- BaNb2O6 (space group Pbam): DFT-HSE06 theoretical lowest direct bandgap 4.63 eV [experiment: BaNb2O6 (C2221): band gap = 3.77 eV (powder, diffuse reflectance)]
- Hf15TcO32 (space group Cm), (100) surface: DFT-r2SCAN surface formation energy 1.32 J m-2
- Mg2CdTe3 (space group Cmc21): DFT-r2SCAN crystallographic density D_x 4.40 g/cm³, formation energy with respect to competing phases 2 meV per atom, E_coh 2.78 eV/atom
- LiSr2Fe2N3 (space group C2/c): DFT-r2SCAN largest site-resolved magnetic moment 2.44 Bohr magnetons, magnetic polarization J 0.00 T, ferromagnetic stabilization energy relative to the lowest competing magnetic order -423 meV per magnetic atom